DFT results

According to DFT (PBEsol), Mo2TaCN2 [Cm] has a formation energy of -0.70 eV/atom.
Experimentally, GaN (F-43m) has an electronic permittivity of 5.35 (zinc blende, single crystal, 300 K) and a refractive index of 2.3 (zinc blende, infrared). According to DFT (PBEsol), cubic gallium(III) nitride has a mean electronic relative permittivity of 5.965, a long-wavelength refractive index (mean over directions) of 2.442 and a birefringence (extraordinary less ordinary index) of 0.000.
According to DFT (PBEsol), Zr2HfSiO8 [P2/m] has a mean distance from the Zr site to its 6 nearest neighbours of 2.085 Å.
As measured, ThSi2 (P6/mmm) has a volume of 19.35 Å³/atom (diffraction). At the r²SCAN+SOC level, AlB2-type thorium disilicide shows a volume of 20.4 Å³/atom.
According to rev-vdW-DF2+U, CuVI2F [C2/m] (remark: doubtful: differences from other cells or methods may come from unequal k-meshes, smearings or other settings) has a largest spin moment on one atom of 2.665 μB.
At the DFT (r2SCAN) level, Sn4Fe3Ru [R3] shows a magnetic moment of 0.73 μB/atom.
According to DFT-LDA, CoPt2CrO4 [P-1] has a density of states within about 0.4 eV of the Fermi level of 0.309 states/eV per atom and a largest spin moment on one atom of 2.507 μB.
At the r²SCAN+rVV10 level, ordered Mg0.6Zn0.4O [R-3m] shows a hole mass (harmonic mean over directions) of 1.219 m_e.
At the hybrid DFT (HSE06) level, ordered Cd0.5Zn0.5Te [P3m1] ((0001)-plane biaxial strain: +3%, cell clamped out of plane) shows a computed band gap of 1.54 eV.
At the PET-OMat-S (machine-learned potential) level, Sn2CSi [P3m1] shows a volume of 22.0 Å³/atom.
According to DFT (PBEsol), VTi3O8 [C2/m] has a lattice constant a of 9.158 Å, a lattice constant b of 5.827 Å, a lattice constant c of 4.577 Å, a density of 4.386 g/cm³, a mean distance to the nearest neighbour of 1.922 Å and a β of the conventional cell of 90.28 °.
At the PBE+D4 level, ordered CdS0.5Se0.5 [P3m1] (pressurized to 1.5 GPa) shows a lowest optical phonon at the zone centre (negative if imaginary) of 26.98 cm⁻¹.
According to MACE-MPA-0+D3(BJ) (machine-learned potential), HfZrS3Se [P3m1] (+3.6% biaxial strain in the (0001) plane, other dimensions held) has an energy relative to the unstrained cell of 26.75 meV/atom and a mean in-plane stress, positive in tension of 4.811 GPa.
At the PET-OMAD-S (machine-learned potential) level, fluorite-type LuH2 [Fm-3m] (+0.75% biaxial strain in the (110) plane) shows a lowest optical phonon at the zone centre (negative if imaginary) of 1000 cm⁻¹.
At the PBE+D3(BJ) level, W2MoReTe8 [Pm] (+1.6% biaxial strain in the (001) plane) shows a computed band gap of 0.00 eV.
Measurements on unstrained HgBrI (alloy, Cmc21) find a band gap of 2.7 eV (approximate absorption edge from UV-vis diffuse reflectance). At the HSE06@PBE level, HgBrI [P-4m2] (keeping the HgClI lattice) shows a computed band gap of 1.70 eV.
When unstrained Mg3P2 (Pn-3m) is measured, the volume is 20.75 Å³/atom (diffraction). According to DFT (PBE), magnesium phosphide (Mg3P2) [P-3m1] ((0001) plane strained biaxially by +1%) (remark: doubtful: the cell isn't fully relaxed) has a volume of 20.5 Å³/atom.
According to DFT (PBEsol), GeYInSe4 [I-4m2] (keeping the GeBiInSe4 lattice) (remark: doubtful) has a density of states within about 0.2 eV of the Fermi level of 0.235 states/eV per atom.
According to GFN1-xTB (tight binding), ordered InP0.6As0.4 [I-4m2] (-0.5% axial strain in the [100] direction) has an energy relative to the unstrained cell of 0.121 meV/atom and a uniaxial stress, positive in tension of -0.290 GPa.
At the DFT (PBE) level, Ta2SSe3 [P3m1] (remark: doubtful: it includes the strain energy of another functional's geometry) shows a formation energy of -0.88 eV/atom.
When HfO2 (phase not stated) is measured, the band gap is 6.0 eV (gate oxide). At the GW (G0W0 from PBE) level, rutile HfO2 [P42/mnm] shows a computed band gap of 5.66 eV.
At the DFT (PBE) level, anti-CdCl2-type cesium monoxide ((0001) plane strained biaxially by -3.6%) shows an energy relative to the unstrained cell of 8.501 meV/atom and a mean in-plane stress, positive in tension of -1.069 GPa.
At the DFT (PBEsol) level, PbCaF4 [R-3m] ((0001) plane strained biaxially by -1%) shows a lowest optical phonon at the zone centre (negative if imaginary) of 88.89 cm⁻¹, a mean electronic relative permittivity of 2.906, a long-wavelength refractive index (mean over directions) of 1.705 and a birefringence (extraordinary less ordinary index) of -0.012.
According to HSE06@PBE, K2NiF4-type HfSr2O4 (+2% axial strain in the [100] direction) has a computed band gap of 5.27 eV.
According to WC, fluorite-type nickel disilicide ((001) plane strained biaxially by +1.5%) has a density of states within about 0.2 eV of the Fermi level of 0.306 states/eV per atom and a mean Fermi velocity of 6.800 10⁵ m/s.
According to PET-OMAD-S (machine-learned potential), Ti2WVSi4 [Pmmm] has a formation energy of -0.39 eV/atom.
According to hybrid DFT (HSE06), CdPbSTe [R3m] (on the lattice of CdHgSTe) has a computed smallest direct gap of 2.400 eV.
According to PBE+D3(BJ), WReSnSe6 [Cm] (+2% biaxial strain in the (001) plane, other dimensions held) has a mean distance to the nearest neighbour of 2.589 Å, a shortest distance from W to its first shell of neighbours of 2.546 Å and a longest distance from W to its first shell of neighbours of 2.636 Å.
According to PET-OMat-S (machine-learned potential), ordered PbS0.5Se0.5 [Pmm2] has a lowest optical phonon at the zone centre (negative if imaginary) of -38.32 cm⁻¹.
At the DFT-LDA level, MnHfSr2O6 [I4/m] (remark: doubtful) shows a hole mass (harmonic mean over directions) of 2.928 m_e.
Experimentally, InP (F-43m) has a formation enthalpy of -88.7 kJ/mol (298 K). According to PET-OMat-S (machine-learned potential), InP [I4/mcm] has a formation energy of 0.25 eV/atom.
According to DFT (PBE), Ti2SiO6 [C2] (-3% axial strain in the [001] direction) has a computed band gap of 3.58 eV.